DFT results

Formula  Space group  Case  Functional  Remark  Result  experiment
Sc$_5$Zn$_4$Al intermetallic  P4/mmm  -  PBEsol  without LO-TO splitting  ω$_{max}$(Γ) 283 cm-1  -
Hf3TaBi2As2  P3m1  -  PBEsol  -  elastic stiffness coefficient c$_{33}$ 179.2 GPa; elastic stiffness coefficient c$_{44}$ 106.8 GPa; Poisson's ratio ν$_H$ in the Hill approximation 0.296; longitudinal sound speed in the polycrystalline material 3.964 km s⁻¹; polycrystalline transverse sound velocity 2.134 km s⁻¹; Debye temperature from elastic constants 255.5 K  -
AgInGa5  P4/mmm  -  PBEsol  -  cell volume per atom 20 Å³/atom  -
niobium platinum sulfide (NbPt$_3$S$_8$)  P-3m1  -  rev-vdW-DF2  -  ΔH$_f$ -0.6 eV/atom  -
ordered BeS$_{0.5}$Se$_{0.5}$  I-42d  under biaxial strain of -3% in the (100) plane, other dimensions fixed  DD-RSH-CAM  -  calculated band gap E$_g$ 3.8 eV  -
ruthenium(IV) sulfide  P4$_2$/mnm  -  PBEsol  -  cell volume per atom 17 Å³/atom  RuS2 (Pa-3): volume 14.72 Å³/atom (diffraction)
InGa2  I4/mmm  +1% uniaxial strain along [100]  r2SCAN  -  cell volume per atom 21 Å³/atom  -
gallium antimonate  Pnc2  -  DD-r2SCANH  -  calculated band gap E$_g$ 4.0 eV  -
sodium gallium iodide (Na$_2$GaI$_3$)  C2/c  -  M05-2X  -  calculated band gap E$_g$ 5.5 eV  -
Sr$_2$GaP$_2$O$_8$F$_2$  P2$_1$/c  (001) plane strained biaxially by +0.75%  PET-OMAD-S+D3(BJ) (machine-learned potential)  -  strain energy per atom 0.657 meV/atom; average in-plane stress (tensile positive) 1.112 GPa  -
Rb2CaMgSb2  P-4m2  -  HSE06  -  electron band mass 0.17 m0  -
OCl2  I41/amd  at 0.5 GPa  HSE06+BSE  -  exciton binding energy (lowest direct state) 2.543 eV; E$_{opt}$ (first bright exciton) 2.242 eV  -
Ni2CuAl4  R3m  -  MACE-MPA-0 (machine-learned potential)  -  bulk elastic modulus 110 GPa  -
TiPt2S2Se4  P-3m1  -  vdW-DF-cx  -  density of states within about 0.2 eV of the Fermi energy 0.300 states/eV per atom  -
ordered Ta$_3$W$_{0.5}$Mo$_{0.5}$  I4/mmm  under biaxial strain of +1% in the (110) plane, other dimensions fixed  TM  -  density of states within about 0.2 eV of the Fermi energy 1.134 states/eV per atom  -
barium niobium oxide (Ba$_2$Nb$_5$O$_9$)  P4/mmm  (100) plane strained biaxially by +0.75%  PBEsol  -  cell volume per atom 13 Å³/atom  unstrained Ba2Nb5O9 (P4/mmm): volume 13.29 Å³/atom (diffraction)
scandium iridium cobalt germanide (ScIrCoGe)  F-43m  at a pressure of 15 GPa  PBEsol+DMFT  -  largest long-lived d-shell local moment in the paramagnetic state 0.705 Bohr magnetons; largest instantaneous d-shell magnetic moment 1.484 Bohr magnetons; QP mass enhancement 2.222  -
Pd$_4$AgAu$_2$ intermetallic  C2/c  -  LDA  -  density of states within about 0.4 eV of the Fermi energy 1.102 states/eV per atom  -
iron iridium nitride (Fe$_3$IrN)  Pm-3m  -  r2SCAN  doubtful  ΔH$_f$ -0.1 eV/atom  -
BeSnPBi  Cc  -  LDA  -  density of states within about 0.2 eV of the Fermi energy 0.034 states/eV per atom  -
ordered SnS$_{0.5}$Se$_{0.25}$Te$_{0.25}$  R3m  -  TASK  -  calculated minimum direct energy gap 0.534 eV  -
Cd$_5$BeS$_3$Te$_3$  Cm  under biaxial strain of -3.6% in the (001) plane, other dimensions fixed  HSE06  -  calculated band gap E$_g$ 1.8 eV  -
Ni2Ge  P4/nmm  -  MS1  doubtful: it includes the strain energy of another functional's geometry  energy difference ΔE with respect to the Pnma phase 34.74 meV/atom  -
calcium chromium oxide (Ca$_2$CrO$_4$)  I4/mmm  +3% shear deformation between [110] and [001]  PBEsol+DMFT  -  largest long-lived d-shell local moment in the paramagnetic state 1.726 Bohr magnetons; largest instantaneous d-shell magnetic moment 2.269 Bohr magnetons; QP mass enhancement 3.469  -